Simulation summary

Crystal & Space group & Case & Theory & Remark & Atomic volume [Å³/atom] & expt. \\
\hline
GeSiC & P3m1, #156 & - & MACE-MPA-0 (machine-learned potential) & - & 14.0 & - \\
Zr2BTe & R-3m, #166 & - & r2SCAN meta-GGA & - & 19.6 & - \\
Fe2YGe2 & I4/mmm, #139 & - & rMS-RPBEl & doubtful: it relaxed to a cell whose proportions differ from the given one's by over 8% & 16.6 & - \\
COS (carbonyl sulfide) & R3m, #160 & under 1.5 GPa & rVV10 & - & 17.9 & - \\
B3N2P & I-4m2, #119 & - & GAM & - & 7.7 & - \\
HgPbS2 & P-4m2 & at 1 GPa & r2SCAN meta-GGA & - & 30.0 & - \\
Au2Ag5 & C2/m & - & HSE06 hybrid DFT & - & 17.6 & - \\
GaIn4As3Sb2 & R3m, #160 & under 1.5 GPa & HSE12s & - & 29.1 & - \\
Pd2Y2Ge & Immm, #71 & - & DFT (PBEsol) & - & 20.0 & - \\
Pd3TeSe5 & P3m1, #156 & - & rVV10 & - & 21.8 & - \\
Fr4SeS5 & Cm, #8 & - & r2SCAN meta-GGA & - & 37.4 & - \\
SnHg2GeP4 & I-4, #82 & - & DFT (PBEsol) & - & 23.5 & - \\
AsSI (arsenic sulfoiodide) & P3m1, #156 & - & HSE06+D3 & - & 27.0 & - \\
SbNbO4 & Cmc21, #36 & - & r2SCAN meta-GGA & - & 13.9 & SbNbO4 (Pna21): volume 13.47 Å³/atom (diffraction) \\
Ga5AlN2As4 & P3m1 & - & PET-OMat-S (machine-learned potential) & - & 19.5 & - \\
In2HgTe2Se2 & P2, #3 & - & HSE12 & - & 32.7 & - \\
ScCa2S3 & P-3m1, #164 & - & DFT (PBEsol) & - & 20.2 & - \\
InAu5 & P-6m2, #187 & - & DFT-LDA & - & 17.5 & - \\
GaInS2Se & Cm, #8 & - & DFT (PBEsol) & - & 24.3 & - \\
HgBa2Te2F2 & P-4m2, #115 & - & SevenNet-0 (machine-learned potential) & - & 29.5 & - \\
AlGaB2P4 & Pm, #6 & - & r2SCAN+SOC & - & 15.9 & - \\
MgSbSe2Br & C2/m, #12 & - & r2SCAN meta-GGA & - & 26.5 & - \\
SrTe2 & I4/mcm, #140 & - & r2SCAN meta-GGA & - & 35.3 & - \\
InMgTlI2Br4 & C2, #5 & - & r2SCAN meta-GGA & - & 36.3 & - \\